1. cubic Na4H3I (space group Pm-3m, cubic): PBEsol atomic volume 22.3 Å³ per atom
2. rhombohedral B6P (space group R-3m, rhombohedral), biaxially strained by +2.4% in the (0001) plane: WC atomic volume 9.0 Å³ per atom
3. WMoC (space group P3m1): PET-OMat-S (machine-learned potential) ΔEf -0.07 eV atom⁻¹
4. cubic Li2AuSn (space group F-43m, cubic), at a pressure of 16 GPa: PBEsol compression modulus 139 GPa
5. epsilon-HfH2 (space group I4/mmm), -1.6% biaxial strain in the (001) plane: PBEsol electron-phonon resistivity at 300 K 16.1 μΩ·cm
6. marcasite-type RuAs2 (space group Pnnm, orthorhombic): PBEsol minimum optical phonon frequency ω_min at the Γ point (imaginary modes negative) 128.6 cm^-1, average κL at room temperature 35.82 W/m·K, isotopically pure lattice thermal conductivity κ_pure at room temperature, averaged over x, y and z 38.22 W/m·K [observed: thermal conductivity = 16 W/(m K) (polycrystal, 295 K, laser flash)]
7. zinc-blende GaP (space group F-43m), -1% biaxial strain in the (111) plane: PBE+D3(BJ) atomic volume 19.9 Å³ per atom [observed: unstrained GaP (F-43m): volume = 20.24 Å³/atom (diffraction)]
8. θ-TaN (space group P-6m2, hexagonal), uniaxial strain ε = +2.25% along [1-100]: r²SCAN density of states within about 0.2 eV of the Fermi energy 0.022 states/eV per atom, ΔE vs. the undeformed cell 9.841 meV per atom, σ (uniaxial, tension positive) 12.97 GPa
9. tetragonal ordered Zr0.5Hf0.5C (space group P4/mmm, tetragonal), using the ZrTaC2 cell parameters: SCAN density of states within about 0.2 eV of the Fermi energy 0.118 states/eV per atom
10. sphalerite (ZnS), uniaxial strain ε = +2% along [110]: PBEsol directionally averaged hole effective mass (harmonic mean) 0.356 m_e, shear modulus (VRH average) 34.49 GPa, Young's modulus E in the Hill approximation 90.00 GPa, ΔE vs. the undeformed cell 1.838 meV per atom, Poisson's ratio (Voigt–Reuss–Hill average) 0.305 [observed: unstrained ZnS (sphalerite, F-43m): shear modulus = 32.3 GPa (isotropic polycrystal average), Poisson's ratio = 0.29 (CVD material); unstrained ZnS (zinc blende, F-43m): Young's modulus = 74.5 GPa; unstrained ZnS (zincblende, F-43m): hole mass = 0.59 m_e (300 K)]
11. trigonal ZrSi2N3 (space group P-3m1, trigonal): PBEsol ρ0λ within the basal plane 7.118 10⁻¹⁶ Ω m², ρ0λ along c 232.8 10⁻¹⁶ Ω m², Poisson's ratio (Voigt–Reuss–Hill average) 0.228, isotropic aggregate VP 9.095 km/s, shear sound speed (polycrystalline) 5.399 km/s, elastic Debye temperature θD 848.2 K
12. beta-cristobalite SiO2 (space group I-42d, tetragonal): PBEsol atomic volume 15.3 Å³ per atom [observed: SiO2 (P3221): volume = 12.58 Å³/atom (298 K, diffraction)]
13. D022 TaAl3 (space group I4/mmm), at 9 GPa: PBEsol density of states within about 0.2 eV of the Fermi energy 0.139 states/eV per atom, direction-averaged Drude plasma frequency 2.011 eV, Drude plasma frequency for light polarized in the basal plane 1.980 eV, Drude plasma energy ħω_p along the c axis 2.073 eV, ⟨ρλ⟩ (orientational average) 53.38 10⁻¹⁶ Ω m², ρ0λ within the basal plane 59.63 10⁻¹⁶ Ω m²
14. c-BN, at a pressure of 2 GPa: non-SCC DFTB (tight binding) atomic volume 6.3 Å³ per atom [observed: BN (F-43m) at ambient pressure: volume = 5.91 Å³/atom (diffraction)]
15. wurtzite Si0.5Ge0.5, biaxially strained by -2.4% in the (0001) plane: SevenNet-0 (machine-learned potential) ΔE vs. the undeformed cell 11.08 meV per atom, average in-plane stress (σxx + σyy)/2 (tensile > 0) -3.463 GPa
16. cubic NbC, uniaxial strain ε = +0.75% along [001]: PW91 density of states within about 0.2 eV of the Fermi energy 0.366 states/eV per atom, Fermi-surface average of vF 8.090 10⁵ m/s
17. rhombohedral ZnSiN2 (space group R-3m, rhombohedral): PET-OMAD-S (machine-learned potential) ΔEf -0.52 eV atom⁻¹
18. cubic ordered Cs0.25Na0.75F (space group Pm-3m, cubic): PBE orientationally averaged electronic relative permittivity εr,∞ 2.036, orientationally averaged refractive index in the long-wavelength limit 1.427, ne − no 0.000
19. CsCl-type LiAg (space group Pm-3m, cubic): r²SCAN density of states within about 0.2 eV of the Fermi energy 0.272 states/eV per atom, direction-averaged Drude plasma frequency 7.719 eV, ⟨ρλ⟩ (orientational average) 9.785 10⁻¹⁶ Ω m²
20. tetragonal TaRhRu2 (space group P4/mmm, tetragonal): r²SCAN minimum optical phonon frequency ω_min at the Γ point (imaginary modes negative) 126.4 cm^-1
21. AuIn2 (space group Fm-3m), -0.8% biaxial strain in the (001) plane: PBEsol density of states within about 0.2 eV of the Fermi energy 0.342 states/eV per atom, Fermi-surface average of vF 11.54 10⁵ m/s, direction-averaged Drude plasma frequency 7.358 eV, Drude plasma frequency for light polarized in the basal plane 7.272 eV, Drude plasma energy ħω_p along the c axis 7.526 eV, ⟨ρλ⟩ (orientational average) 11.15 10⁻¹⁶ Ω m²
22. trigonal Rb2PtC2 (space group P-3m1, trigonal), biaxially strained by -1.5% in the (0001) plane: PET-OMat-S (machine-learned potential) atomic volume 26.3 Å³ per atom [observed: unstrained Rb2PtC2 (P-3m1): volume = 26.08 Å³/atom (diffraction)]
23. Cs2AgSbCl6 double perovskite (space group Fm-3m): PBEsol electron effective mass 0.35 m_e
24. B2 CoAl (space group Pm-3m): r²SCAN atomic volume 11.3 Å³ per atom
25. rhombohedral YScIn2N4 (space group R-3m, rhombohedral): PBEsol (remark: without LO-TO splitting) ω_max(Γ) 578 cm^-1
26. orthorhombic AsAlNP (space group Pmm2, orthorhombic): rSCAN atomic volume 15.6 Å³ per atom
27. tetragonal In2AlP3 (space group I-4m2, tetragonal): PBEsol directionally averaged hole effective mass (harmonic mean) 0.207 m_e, shear modulus (VRH average) 35.91 GPa, Young's modulus E in the Hill approximation 92.58 GPa, elastic stiffness coefficient c11 129.9 GPa, elastic stiffness coefficient c12 33.79 GPa
28. tetragonal ordered Mg0.5Zn0.5O (space group I41/amd, tetragonal): r²SCAN atomic volume 9.5 Å³ per atom
29. B1 PbSe: LDA atomic volume 28.2 Å³ per atom [observed: volume = 28.45 Å³/atom (120 K, diffraction)]
30. orthorhombic AgAl3 (space group Cmmm, orthorhombic): PBE atomic volume 16.9 Å³ per atom
31. SrSi (space group Cmcm): PET-OMAD-S (machine-learned potential) ΔEf -0.52 eV atom⁻¹ [observed: formation enthalpy = -103.4 kJ/mol (powder, 298 K, Knudsen effusion mass spectrometry and weight loss)]
32. hexagonal WHfN2 (space group P-6m2, hexagonal), using the WMoN2 cell parameters: WC density of states within about 0.2 eV of the Fermi energy 0.185 states/eV per atom, Fermi-surface average of vF 3.127 10⁵ m/s